| compound | space group | case | theory | remark | result | observed |
|---|---|---|---|---|---|---|
| CoNi4Ru2Si4 | P3m1, #156 | on the lattice of CoNi4Ru2Ge4 | DFT (r2SCAN) | - | density of states within about 0.4 eV of the Fermi energy 0.768 states/eV per atom | - |
| La3TiAl2O9 | P-3m1, #164 | at 3 GPa | EV93 | - | density of states within about 0.4 eV of the Fermi energy 0.336 states/eV per atom; spin polarization ratio near the Fermi energy 59.75 %; highest spin moment of any atom 0.666 μ_B | - |
| PbSn4HgSe6 | P2/m, #10 | +3% biaxial strain in the (010) plane, other dimensions held | DFT-PBEsol | - | density of states within about 0.4 eV of the Fermi energy 0.252 states/eV per atom; strain energy 15.90 meV/atom; direction-averaged in-plane stress σ_ip (positive for tension) 3.023 GPa | - |
| La4AgS7 | C2/m, #12 | -1.2% biaxial strain in the (010) plane | DFT (r2SCAN) | doubtful: a missing or small moment may come from starting with too little spin, or none | density of states within about 0.4 eV of the Fermi energy 0.057 states/eV per atom | - |
| Au8Ag2InGa | P2/m, #10 | - | hybrid DFT (HSE06) | - | density of states within about 0.4 eV of the Fermi energy 0.246 states/eV per atom | - |
| Sc8Fe3RuPd4 | I4/mmm, #139 | at 12 GPa | TM | - | density of states within about 0.4 eV of the Fermi energy 0.337 states/eV per atom | - |
| NiPtTe10 | C2/m, #12 | +2% biaxial strain in the (001) plane | hybrid DFT (HSE06) | - | density of states within about 0.4 eV of the Fermi energy 0.318 states/eV per atom | - |
| ScTi3Bi2P2 | P-6m2, #187 | P3m1 order with 28% unlike pairs | DFT-PBEsol | doubtful: a label or description may not fit the structure that was computed | density of states within about 0.4 eV of the Fermi energy 0.641 states/eV per atom; energy difference ΔE with respect to the P3m1 arrangement having 24% dissimilar-atom pairs -0.276 meV/atom | - |
| Sr2CoO3Cl | P4/nmm, #129 | spins alternating (100) planes | r²SCAN+rVV10 | doubtful: the run may have ended in a false, metastable or unconverged electronic or spin state | density of states within about 0.4 eV of the Fermi energy 0.444 states/eV per atom; highest spin moment of any atom 2.513 μ_B | Sr2CoO3Cl (P4/nmm): ordered moment = 2.82 μB (for Co, 3 K, neutron powder diffraction) |
| CoCu11 | C2/m, #12 | +1.5% biaxial strain in the (010) plane | DFT-PBEsol | - | density of states within about 0.4 eV of the Fermi energy 0.530 states/eV per atom; spin polarization ratio near the Fermi energy -36.58 %; highest spin moment of any atom 1.266 μ_B; direction-averaged in-plane stress σ_ip (positive for tension) 4.079 GPa | - |
| Hg2Sn2AsSb3 | Amm2, #38 | - | PBEsol+D3(BJ) | - | density of states within about 0.4 eV of the Fermi energy 0.257 states/eV per atom | - |
| C10H6Cl2AuI4N2 | P-1, #2 | -3% biaxial strain in the (001) plane | r²SCAN+rVV10 | - | density of states within about 0.4 eV of the Fermi energy 0.112 states/eV per atom | - |